Simulation summary

r2SCAN meta-GGA gives LaLuGa2O6 in I-42m, #121 a density of 8.141 g/cm³, a mean distance to the nearest neighbour of 2.040 Å, a lattice constant a of 5.386 Å, a lattice constant c of 7.725 Å and a mean distance from the Ga site to its 6 nearest neighbours of 1.960 Å.
Experiment gives InP (F-43m) a density of 4.787 g/cm³ (300 K). Experiment gives InP (P63mc) a = 4.142, c = 6.801 Å (nanostructure, X-ray diffraction). DFT (PBEsol) predicts that wurtzite InP in P6_3mc, #186 has a density of 4.781 g/cm³, a mean distance to the nearest neighbour of 2.541 Å, a lattice constant a of 4.146 Å, a lattice constant c of 6.804 Å and a mean distance from the P site to its 4 nearest neighbours of 2.543 Å.
DFT (PBEsol) predicts that CaZnW2O8 in P2 has a density of 6.971 g/cm³, a mean distance to the nearest neighbour of 1.893 Å, a lattice constant a of 4.907 Å, a lattice constant b of 5.837 Å, a lattice constant c of 5.000 Å and a β of the conventional cell of 91.03 °.
r2SCAN meta-GGA gives Y2Ga3AlN6 in Cm, #8 a density of 5.250 g/cm³, a mean distance to the nearest neighbour of 1.977 Å, a lattice constant a of 11.24 Å, a lattice constant b of 3.339 Å, a lattice constant c of 9.221 Å and a β of the conventional cell of 114.5 °.